r2SCAN run on BaThAt6 (space group P21) finished: density = 6.52 g/cm³, energy above competing phases = -1 meV/atom
r²SCAN+U+rVV10 fit to orders run on vanadium tetrafluoride (VF₄) (space group Cmme) finished: magnon bandwidth by the fit to orders = 46 meV, Curie-Weiss temperature by the fit to orders = -93 K, magnon speed by the fit to orders = 19.2 km/s
r²SCAN+U run on FeAlF₅ (space group Immm) finished: density = 3.57 g/cm³, energy above competing phases = 15 meV/atom
PBE run on CaGaGeH (space group P3m1) finished: volume = 18 Å³ per atom [measured: volume = 17.90 Å³/atom (diffraction)]
r2SCAN run on MgMn₂N₂ (space group P4₂/nmc) finished: volume = 12 Å³ per atom
HSE06 run on Sr2LuTaO6 (space group P21/c) finished: calculated band gap = 5.5 eV
r²SCAN+rVV10 run on Rb₂K₂AuSb (space group P6̄m2) finished: density = 4.19 g/cm³, energy above competing phases = 53 meV/atom, cohesive energy = 2.10 eV/atom
HSE06 run on LuCuS₂ (space group Pnma) finished: calculated band gap = 2.7 eV
r2SCAN run on Cu2B2O5 (space group P-1) finished: density = 4.14 g/cm³, energy above competing phases = 92 meV/atom, cohesive energy = 5.52 eV/atom
r²SCAN+rVV10 run on Li₅CuAs₂ (space group Pmma) finished: calculated band gap = 0.0 eV
r²SCAN+rVV10 run on ordered Mg₀.₅Cd₀.₅I₂ (space group Cm) finished: formation energy = -0.9 eV per atom
r²SCAN+rVV10 run on potassium hexafluoroosmate(V) (KOsF₆) (space group R3̄) finished: density = 5.11 g/cm³, energy above competing phases = -159 meV/atom, cohesive energy = 4.28 eV/atom